Compound	Space group	System	Method	Result	experimental value
TlLuTa2O8	C2, no. 5	-	r2SCAN meta-GGA	ion-clamped dielectric constant (r²SCAN) 5.07	-
Ba2Co2O5	Pmma	-	r2SCAN+U	maximum local magnetic moment 2.63 μ_B; saturation magnetisation μ_0M_s 0.00 T; energetic preference for ferromagnetism over the lowest-lying alternative ordering -187 meV per magnetic atom	-
Ba3Sb2	Cmcm, no. 63	-	r2SCAN meta-GGA	atomic volume 47.2 Å^3/atom	-
Ba(OH)2	I4mm, no. 107	-	r2SCAN+rVV10	formation energy -1.89 eV/atom	Ba(OH)2 (phase not stated): formation enthalpy = -1.958 eV/atom (298 K)
Ba2Mn3FeSb4	Cmme	-	r2SCAN meta-GGA	mass density 5.90 g/cc; energy above the convex hull of competing phases 59 meV atom⁻¹; cohesive energy of the solid 3.50 eV/atom	-
Be2As2O7	Pm, no. 6	-	r2SCAN+rVV10	atomic volume 10.1 Å^3/atom	-
PbNiO3	R-3, no. 148	-	r2SCAN+U	calculated lowest direct bandgap 0.34 eV	-
Cs2Pt	Pnma, no. 62	-	r2SCAN+rVV10	bulk modulus B0 17 GPa	-
Na2LiSn	F-43m, no. 216	-	the RPA on formation and cohesion (on PBEsol's orbitals)	RPA cohesive energy 1.86 eV/atom	-
TaOF3	I-43m, no. 217	-	r2SCAN+D4	mass density 6.17 g/cc; energy above the convex hull of competing phases 130 meV atom⁻¹	-
LaSmSb	I4/mmm	-	r2SCAN meta-GGA	atomic volume 32.0 Å^3/atom	-
KFeSn3O8	Cm, no. 8	-	r2SCAN+U	atomic volume 13.2 Å^3/atom	-
Cs2LiLuF6	Fm-3m, no. 225	-	r2SCAN+rVV10	atomic volume 16.4 Å^3/atom	-
MnTlAs	P4/mmm, no. 123	-	r2SCAN meta-GGA	maximum local magnetic moment 3.84 μ_B; saturation magnetisation μ_0M_s 0.00 T; unsigned degree of spin polarisation at EF 0.0 %; energetic preference for ferromagnetism over the lowest-lying alternative ordering -281 meV per magnetic atom	-
Rb2GeH6	Fm-3m	-	r2SCAN meta-GGA	magnetization M 0.00 μ_B/atom	-
KNaCr2F6	P21	-	DFT (PBE)	formation energy -2.44 eV/atom	-
Be2MnO3	Aea2, no. 41	-	r2SCAN+U	magnetization M 0.00 μ_B/atom	-
Cr4FeGaSi2	I4/mcm, no. 140	-	r2SCAN meta-GGA	mass density 6.22 g/cc; energy above the convex hull of competing phases 31 meV atom⁻¹; cohesive energy of the solid 4.00 eV/atom; D(EF) 0.57 per eV per atom	-
Ca3Pt4Ga4	I-43m, no. 217	-	r2SCAN meta-GGA	mass density 8.58 g/cc; energy above the convex hull of competing phases 14 meV atom⁻¹; cohesive energy of the solid 4.59 eV/atom; D(EF) 0.27 per eV per atom	-
B3AsS2	R3m, no. 160	-	DD-r2SCANH with spin-orbit coupling	smallest vertical gap relative to the band gap Eg, both from DD-r2SCANH 1.34 eV	-
NiF3	P312, no. 149	-	r2SCAN meta-GGA	mass density 4.74 g/cc; energy above the convex hull of competing phases 27 meV atom⁻¹; cohesive energy of the solid 3.75 eV/atom	-
Na2CdPb	Cmcm, no. 63	-	r2SCAN meta-GGA	magnetization M 0.00 μ_B/atom	-
Cs2GeI4	Fmm2	-	HSE06 hybrid DFT	calculated electronic band gap 1.41 eV	-
hexagonal Bi2Ge2Te5	P-3m1, no. 164	-	r2SCAN+D4	mass density 7.06 g/cc; energy above the convex hull of competing phases 45 meV atom⁻¹	density = 7.17 g/cm³ (trigonal, 293 K, calculated from lattice parameters)
LaNiP	P6_3/mmc, no. 194	-	DFT (PBE)	mass density 6.57 g/cc; energy above the convex hull of competing phases -100 meV atom⁻¹; cohesive energy of the solid 5.35 eV/atom; D(EF) 0.40 per eV per atom	-
MnCr3N4	P-6m2, no. 187	non-spin-polarized	DFT (PBE)	mass density 6.92 g/cc; cohesive energy of the solid 5.07 eV/atom; D(EF) 0.68 per eV per atom	-
LiGe2N3	Cmc2_1, no. 36	-	DD-r2SCANH with spin-orbit coupling	calculated electronic band gap 5.07 eV	band gap = 3.9 eV (powder, diffuse reflectance)
CsRhAuAs	P4/nmm, no. 129	-	r2SCAN meta-GGA	energy above the convex hull of competing phases 39 meV atom⁻¹; D(EF) 0.27 per eV per atom	-
La2V2O3Te2	I4/mmm	double counting: following, kelvin: 600	PBEsol+DMFT at 600 K	magnetic-ion contribution to the states at the poorer edge of that gap 78 %	-
Rb3CrO4F	I4/mcm, no. 140	-	r2SCAN meta-GGA	magnetization M 0.00 μ_B/atom	-
Mn2Co4SnSb	P4/mmm	-	r2SCAN meta-GGA	atomic volume 13.2 Å^3/atom	-
U3P3S	P2_1/m, no. 11	-	r2SCAN meta-GGA	maximum local magnetic moment 2.29 μ_B; unsigned degree of spin polarisation at EF 60 %	-